Simulation summary

When AlYAg2 [Fm-3m, no. 225] is calculated with OFR2, the average volume per atom is 19.2 Å³/atom.

We ran TASK on ordered Mg0.8Hg0.2S0.4Te0.6 [Cm, no. 8] (in the unit cell of Cd4HgS2Te3) and found that its theoretical min. direct gap is 2.350 eV.

When NiTeBr [R3m, no. 160] (in the unit cell of RhTeBr) is calculated with r2SCAN+rVV10, the magnetic moment is 0.33 μB/atom.

When Ni4CoAl5 [P4/mmm, no. 123] is calculated with SevenNet-0 (machine-learned potential), the lowest optical phonon frequency at Γ (imaginary shown as negative) is 73.89 cm^-1.

When ordered Hf0.25Ti0.75O2 [Immm, no. 71] is calculated with PBEsol, the average volume per atom is 10.9 Å³/atom.

When K2LiGaF6 [Fm-3m, no. 225] is calculated with PET-MAD-S 1.6 (machine-learned potential), the isotropic aggregate VP is 5.173 km/s, the polycrystalline transverse sound velocity is 2.924 km/s and the Debye temperature (elastic) is 417.7 K.

When BaMoS3 [Pm-3m, no. 221] is calculated with HSE06, the lowest optical phonon frequency at Γ (imaginary shown as negative) is 68.03 cm^-1.

When CdAl2O4 [Imma] is calculated with HSE03, the incompressibility is 197 GPa.

We ran SOGGA on FePt3Zn2 [P4/mmm] and found that its average volume per atom is 13.8 Å³/atom.

When Mg2PbO4 [C2/m, no. 12] is calculated with mTASK, the median optical excitation energy is 8.612 eV.

We ran HSE06 on CaSiSe3 [Pm-3m] and found that its incompressibility is 63 GPa.

When Pd3Cd [P63/mmc, no. 194] is calculated with r²SCAN, the ΔEf is -0.29 eV atom⁻¹.

We ran PET-MAD-S 1.6 (machine-learned potential) on Mo3AsP2 [R32] (R32 order with 42% unlike pairs) and found that its energy per atom referenced to the R32-ordered phase with 67% unlike pairs is -11.60 meV atom⁻¹.

When NaCl-type NpP is calculated with OFR2, the average volume per atom is 22.1 Å³/atom.

When 2H-MoTe2 is calculated with rev-vdW-DF2, the average volume per atom is 25.5 Å³/atom. In experiments on it, the volume is 24.96 Å³/atom (diffraction).

When Cd3SSe2 [P3m1] is calculated with LDA (remark: doubtful: it includes the strain energy of another functional's geometry), the ΔEf is -0.56 eV atom⁻¹.